DFT results

Within HSE06@PBE, Mo₂SeTe₃ (space group P3m1) is found to have a calculated lowest direct bandgap of 1.300 eV.
Mg2TiGeO6 (space group R3) was studied in AM05, where its electron effective mass equals 1.31 m_e.
GaAl₂P₃ (space group P3m1) (same cell size and shape as GaAl₂As₃) was studied in PBE, where its electron effective mass equals 0.11 m_e.
Zr₂SSe₃ (space group C2) was studied in PBEsol, where its ΔE_f equals -1.01 eV/atom.
Within PET-OMat-S (machine-learned potential), Ta₂W₃CN₄ (space group Amm2) is found to have a bulk modulus K of 352 GPa.
Within PBE, a sheet of ZrSSe is found to have an electron affinity χ of 5.11 eV.
Within PBEsol, a nanosheet of CdZnBr₄ (same cell size and shape as CdZnCl₄) is found to have an ionization potential of 6.64 eV.
Within HSE06@PBE, KLiNb₂O₆ (space group C2) is found to have a calculated lowest direct bandgap of 5.687 eV.
Within PET-OMat-S (machine-learned potential), WSiC₂ (space group P3m1) (+0.75% equibiaxial strain in (0001)) (remark: without LO-TO splitting) is found to have a top zone-centre optical mode of 757 cm-1.
SrCaSn₂O₆ (space group P4/mmm) was studied in CHGNet 0.3.0 (machine-learned potential), where its lowest q = 0 optical phonon frequency ν_opt (minus sign if imaginary) equals -196.3 cm-1.
Within r²SCAN, W₃MoO₁₂ (space group P4/mmm) (-2.4% equibiaxial strain in (110)) is found to have an E(ε) − E(0) of 24.59 meV/atom and a mean in-plane stress (negative in compression) of -12.06 GPa.
1T-SnS₂ (+3% equibiaxial strain in (0001)) was studied in PBE+D3(BJ) (remark: doubtful), where its average high-frequency dielectric constant equals 8.792. Experiment gives unstrained SnS2 (P-3m1) an electronic permittivity of 5.7 (along c).
SnGeBi₂Te₅ (space group R3m) was studied in optB88-vdW, where its directionally averaged hole effective mass (harmonic mean) equals 0.674 m_e, its modulus of rigidity (Hill average) equals 13.00 GPa, its isotropic Young's modulus in the Voigt–Reuss–Hill (VRH) scheme equals 33.72 GPa, its elastic stiffness constant C11 equals 55.98 GPa and its elastic stiffness constant C12 equals 20.58 GPa.
Within PBEsol, MgZnSe₂ (space group P3m1) (+0.8% equibiaxial strain in (0001)) is found to have a calculated lowest direct bandgap of 1.389 eV.
Ta₂O₅ (space group I4/mmm) was studied in SevenNet-l3i5 (machine-learned potential), where its mean atomic volume equals 19.3 Å³/atom. When Ta2O5 (Pmmm) is measured, the volume is 12.73 Å³/atom (diffraction).
Ag₃CuI₄ (space group P4̄3m) (+1.6% equibiaxial strain in (110)) was studied in PBE, where its mean atomic volume equals 34.6 Å³/atom.
WMoTe₄ (space group P6̄m2) was studied in GW (G₀W₀@LDA), where its calculated lowest direct bandgap equals 1.290 eV.
Within SevenNet-0 (machine-learned potential), AgHg₂N (space group P4/mmm) is found to have a lowest q = 0 optical phonon frequency ν_opt (minus sign if imaginary) of -226.1 cm-1.
A nanosheet of CdI₂ was studied in PBE, where its electron affinity χ equals 3.94 eV.
HfZrRe₂Si₂ (space group Amm2) was studied in optB86b-vdW, where its ΔE_f equals -0.78 eV/atom.
Hf₃Zr₃Ti₂O₁₆ (space group C2) (+1% equibiaxial strain in (010)) was studied in PBE0, where its calculated lowest direct bandgap equals 5.867 eV.
AgAu (space group R3̄m) was studied in PET-OMat-S (machine-learned potential), where its mean atomic volume equals 17.8 Å³/atom.
BaMn₅O₇ (space group P6₃mc) was studied in PBE+U, where its net spin moment equals 1.77 Bohr magnetons per atom.
Within HSE06, rhombohedral BiFeO₃ (space group R3c) (+1.5% equibiaxial strain in (0001)) is found to have a calculated band gap E_g of 3.25 eV.
Within PBE, BaSrHf₂O₆ (space group Pmm2) (remark: without LO-TO splitting) is found to have a top zone-centre optical mode of 746 cm-1.
Within PBEsol, LaAuGe (space group P6₃mc) is found to have a calculated density of 9.853 g/cm3, an average nearest-neighbor distance of 2.779 Å, a lattice parameter a of 4.473 Å, a lattice parameter c of 7.946 Å and an average La-site bond length (14 nearest neighbors) of 3.363 Å. As measured, LaAuGe (P63mc) has a = 4.462, c = 8.161 Å (diffraction).
Within r²SCAN, NbNF (space group Pmn2₁) is found to have a lattice parameter a of 2.988 Å, a lattice parameter b of 5.340 Å, a calculated density of 5.461 g/cm3 and an average nearest-neighbor distance of 1.982 Å.
Within PBEsol, NbOS (space group Cmmm) is found to have a calculated band gap E_g of 0.00 eV.
HgCl₂ (space group P4₂/nmc) was studied in GW (G₀W₀@PBE), where its calculated band gap E_g equals 2.93 eV. In experiments on HgCl2 (Pnma), the band gap is 4.4 eV.
Within GLLB-SC, YInGa4Al2N8 (space group Pm) (+2.4% uniaxial strain along [100]) is found to have a calculated lowest direct bandgap of 2.620 eV.
Within PET-MAD-S 1.6+D3(BJ) (machine-learned potential), AlB₆N₇ (space group Fmm2) (external pressure of 4 GPa) is found to have a mean atomic volume of 8.5 Å³/atom.
Within r²SCAN, LuLaRu6Si4 (space group P6/mmm) (at 3 GPa) is found to have a mean atomic volume of 16.0 Å³/atom.